Simulation summary

When the (010) surface of W3GeSi5 in Fmm2 (6.8 Å film) is calculated with DFT (PBEsol), the WF is 4.42 eV.
When MgZn7O8 in Amm2 is calculated with r2SCAN meta-GGA, the lattice parameter a is 3.224 Å, the unit-cell parameter b is 12.88 Å and the unit cell dimension c is 9.090 Å.
Experiment gives TiSi2 (Fddd) a formation enthalpy of -170.9 kJ/mol (powder, high-temperature calorimetry). When C54 titanium disilicide in Fddd is calculated with MACE-MPA-0 (machine-learned potential), the ΔH_f is -0.56 eV atom⁻¹.
When a neutral H_i center in tetragonal ordered W0.25Mo0.75 in P4/mmm (32-atom cell) is calculated with r2SCAN meta-GGA, the DOS within ~0.4 eV of E_F is 0.554 states/eV per atom.
We ran WC on Cd4Se3S in P-43m (remark: doubtful: it includes the strain energy of another functional's geometry) and found that its ΔE_mix vs. F-43m CdS and F-43m CdSe is 4.063 meV atom⁻¹.
When monoclinic Bi2Sb2S3TeSe2 in Pm is calculated with rev-vdW-DF2, the ΔE_mix vs. R3m Bi2Sb2S3Te3 and R3m Bi2Sb2S3Se3 is 3.357 meV atom⁻¹.
We ran DFT (PBEsol) on a (001)-oriented surface of B20 RuGe in P213 (9.7 Å film) and found that its surface energy per unit area is 1.91 J m-2.
When a (010)-oriented surface of orthorhombic IrCo2Al in Immm (4.1 Å film) is calculated with DFT (PBE), the net magnetic moment μ is 0.81 μB/atom.
When BaSrZrTiO6 in Pm is calculated with rigid-ion Morse (force field) (remark: doubtful), the cell volume per atom is 13.5 Å3/atom.
We ran DFT (PBEsol) on triclinic Ag4Mg2Ge2Te5S3 in P1 and found that its hole effective mass (harmonic mean over directions) is 0.289 m₀ and its ΔE_mix vs. Ama2 Ag2MgGeS4 and Ama2 Ag2MgGeTe4 is 24.44 meV atom⁻¹.
When a 2D form of trigonal ordered In0.5Ga0.5S in P-3m1 (3 layers) is calculated with HSE06@PBE, the computed direct band gap is 2.065 eV.
We ran HSE06 hybrid DFT on monoclinic Cd2Mg3Zn5Te10 in Pm (remark: doubtful: it includes the strain energy of another functional's geometry) and found that its ΔE_mix vs. Cm CdZn4Te5 and Cm CdMg4Te5 is 7.101 meV atom⁻¹.